Computed values

## zinc-blende CdS (space group F-43m), +2.4% uniaxial strain along [111]
GGA-PBEsol results
atomic volume: 24.9 Å^3/atom
measured: unstrained CdS (F-43m): volume = 24.81 Å³/atom (diffraction)

## hexagonal N6NbZr5 (space group P-6m2)
MS-PBEl results
atomic volume: 11.8 Å^3/atom

## trigonal Cd5HgS6 (space group P31m)
Stillinger-Weber (force field) results
atomic volume: 24.9 Å^3/atom

## tetragonal AlCd4Zn2 (space group I4/mmm)
r2SCAN meta-GGA results
atomic volume: 20.3 Å^3/atom

## monoclinic magnesium metavanadate (space group C2/m), uniaxial [100] strain of -1.2%
r2SCAN meta-GGA results
remark: doubtful: a label or description may not fit the structure that was computed
atomic volume: 12.8 Å^3/atom
measured: unstrained MgV2O6 (C2/m): volume = 11.28 Å³/atom (diffraction)

## cubic RhV2 (space group Fd-3m)
GGA-PBEsol results
atomic volume: 12.9 Å^3/atom

## HfTaGe (space group Fmmm)
MACE-MPA-0 (machine-learned potential) results
atomic volume: 17.9 Å^3/atom

## orthorhombic AgPtVW (space group Pmmm)
PET-OMat-S (machine-learned potential) results
atomic volume: 15.4 Å^3/atom

## orthorhombic ordered Ba0.5Sr1.5CoPdN (space group Fmmm), (010) in-plane biaxial strain of +1%
HSE06 hybrid DFT results
atomic volume: 21.2 Å^3/atom

## trigonal CSiSn (space group P3m1)
HSE06 hybrid DFT results
atomic volume: 17.6 Å^3/atom

## tetragonal Ba2O6SnTa (space group P4/mmm)
DFT-LDA results
atomic volume: 14.0 Å^3/atom

## tetragonal AuCa2NZn (space group P4/mmm)
r2SCAN+rVV10 results
atomic volume: 18.6 Å^3/atom